Formula & Symmetry & Case & Method & Result & expt. \\
\hline
B6 Co12 Ho1 & R-3m & - & DFT-PBE & lattice parameter a 9.374 Å; unit cell dimension c 7.390 Å & a = 9.449 Å (SrNi12B6 type, 298 K) \\
Ga$_{3}$AlO$_{6}$ & Cm & shear strain of +3% between the [100] and [010] directions & HSE06@PBE & calculated band gap E$_{g}$ 4.14 eV & Al0.5Ga1.5O3 (alloy, monoclinic beta, C2/m): band gap = 5.15 eV (film, XPS energy loss onset) \\